## MnOsIrGa [F-43m]
PBEsol with spin-orbit coupling in second variation results
PBEsol orbital moment on the atom with the largest magnetic moment: 0.121 μB

## Rb2Ni3Se4 [Fddd], gap: G0W0, wavelength: 589, thickness: 500
G0W0@r2SCAN results
calculated G0W0 band gap used for the scissor correction of the spectrum: 1.28 eV

## FeNbMoO7 [P63]
r²SCAN results
magnetic moment: 0.00 Bohr magnetons per atom

## MnNiCuSb [F-43m]
r²SCAN results
magnetic moment: 1.10 Bohr magnetons per atom
lab value: saturation moment per atom 0.9625 μB (LiMgPdSb-type cubic Heusler, powder, 5 K, SQUID VSM magnetisation)